{"compound": "scandium palladium silicide ScPdSi", "space_group": "P6_3/mmc, no. 194", "method": "r²SCAN", "volume [Å³/atom]": 16.5}
{"compound": "SrZnCdF6", "space_group": "P312", "method": "AM05", "volume [Å³/atom]": 15.6}
{"compound": "Li2ReCl6", "space_group": "R-3", "method": "rVV10", "volume [Å³/atom]": 21.4}
{"compound": "Ag2S3SeSiZn", "space_group": "P1, no. 1", "method": "r²SCAN", "volume [Å³/atom]": 21.5}
{"compound": "BiInSb2Se6", "space_group": "Cm", "method": "DFT-LDA", "volume [Å³/atom]": 25.7}
{"compound": "sodium gallium telluride NaGaTe2", "space_group": "P-3m1, no. 164", "method": "r²SCAN", "volume [Å³/atom]": 27.5}
{"compound": "Zr3Au2Cd", "space_group": "P4/mmm", "method": "HSE", "volume [Å³/atom]": 20.1}
{"compound": "wurtzite BP", "space_group": "P6_3mc, no. 186", "system": "+1% uniaxial strain along [11-20]", "method": "PET-OMat-S+D3(BJ) (machine-learned potential)", "volume [Å³/atom]": 11.5, "experimental value": "unstrained BP (F-43m): volume = 11.77 Å³/atom (diffraction)"}
{"compound": "ordered W0.5Mo0.5Se2", "space_group": "Cm, no. 8", "system": "at 4 GPa", "method": "vdW-DF-cx", "volume [Å³/atom]": 18.8}
{"compound": "scandium aluminum nitride Sc2AlN3", "space_group": "Immm, no. 71", "system": "-1.5% uniaxial strain along [001]", "method": "HSE", "volume [Å³/atom]": 10.3}
{"compound": "Nb-Ru-Zn compound NbRuZn2", "space_group": "P4/mmm, no. 123", "method": "HSE", "volume [Å³/atom]": 14.8}
{"compound": "sodium lithium zirconium oxide Na2Li2ZrO4", "space_group": "C2/m, no. 12", "method": "r²SCAN", "volume [Å³/atom]": 12.0}